First-principles data

crystal, space group, system, method, result, observed
Zr6PtSb2, #189, -, r2SCAN, unit-cell edge length a 7.851 angstrom; unit-cell parameter c 3.713 angstrom; mass density 8.259 g cm⁻³; average nearest-neighbor distance 2.875 angstrom; avg. distance from Sb to its 9 NNs 3.014 angstrom, -
Rb2SCl6, #225, +0.5% [111] uniaxial strain, r2SCAN, unit-cell edge length a 9.961 angstrom; mass density 2.794 g cm⁻³; average nearest-neighbor distance 2.597 angstrom; shortest bond length from Rb to its first coordination sphere 3.518 angstrom; longest Rb bond length in the first coordination shell 3.534 angstrom; mean strain normal to the load axis -0.107 %, -
AuCu6Si, P-6m2, -, r2SCAN, unit-cell edge length a 5.205 angstrom; unit-cell parameter c 4.231 angstrom; mass density 10.14 g cm⁻³; average nearest-neighbor distance 2.549 angstrom, -
ordered GaSe0.5S0.5, #12, -, HSE06+D3, unit-cell edge length a 16.29 angstrom; lattice parameter b 3.681 angstrom; unit-cell parameter c 6.368 angstrom; mass density 4.387 g cm⁻³; average nearest-neighbor distance 2.365 angstrom; angle between the a and c axes of the conventional cell 96.82 degrees, -
SrLi2SiTe4, #121, +1.6% (001) biaxial strain, HSE06, unit-cell edge length a 7.573 angstrom; unit-cell parameter c 8.490 angstrom; mass density 4.365 g cm⁻³; average nearest-neighbor distance 2.715 angstrom; shortest bond length from Sr to its first coordination sphere 3.496 angstrom; longest Sr bond length in the first coordination shell 3.583 angstrom, -
NiCuSb2, #164, -, r2SCAN, unit-cell edge length a 4.064 angstrom; unit-cell parameter c 5.106 angstrom; mass density 8.318 g cm⁻³; average nearest-neighbor distance 2.583 angstrom, "a = 4.051, c = 5.138 Å (diffraction)"
O, #67, -, HSE06+D3, unit-cell edge length a 2.994 angstrom; mass density 2.091 g cm⁻³, "O2 (γ, cubic, Pm-3n): density 1.32 g/cm³ (48 K, X-ray)"
MgCd2SeTe2, #8, -, r2SCAN, unit-cell edge length a 14.93 angstrom; lattice parameter b 4.520 angstrom; unit-cell parameter c 6.353 angstrom; mass density 4.988 g cm⁻³; average nearest-neighbor distance 2.679 angstrom; angle between the a and c axes of the conventional cell 115.0 degrees, -
CdHg4Se2Te3, #119, -, r2SCAN, unit-cell edge length a 4.561 angstrom; unit-cell parameter c 31.76 angstrom; mass density 7.317 g cm⁻³; average nearest-neighbor distance 2.757 angstrom, -
KNbO3, #148, -, r2SCAN, unit-cell edge length a 5.456 angstrom; unit-cell parameter c 17.69 angstrom; mass density 3.932 g cm⁻³; average nearest-neighbor distance 2.056 angstrom; avg. distance from Nb to its 6 NNs 2.009 angstrom, "KNbO3 (rhombic, Amm2): density 4.64 g/cm³"
CdZnTe2, Pmm2, -, HSE06, unit-cell edge length a 4.478 angstrom; lattice parameter b 4.478 angstrom; unit-cell parameter c 19.19 angstrom; mass density 5.604 g cm⁻³; average nearest-neighbor distance 2.729 angstrom; shortest bond length from Te to its first coordination sphere 2.682 angstrom, -
merenskyite (PdTe2), -, -2% [11-20] uniaxial strain, r2SCAN, unit-cell edge length a 4.069 angstrom; unit-cell parameter c 5.300 angstrom; mass density 8.010 g cm⁻³; average nearest-neighbor distance 2.710 angstrom; shortest bond length from Te to its first coordination sphere 2.710 angstrom; longest Te bond length in the first coordination shell 2.716 angstrom, "unstrained PdTe2 (Cd(OH)2 (C6) type, P-3m1): density 8.3 g/cm³ (single crystal, X-ray density); unstrained PdTe2 (merenskyite, P-3m1): a = 4.037, c = 5.132 Å"